formula	symmetry	method	theoretical energy band gap [eV]	experiment
rhombohedral CuNbO₃	R-3c	hybrid DFT (HSE06)	1.36	CuNbO3 (C2/m): band gap 2.0 eV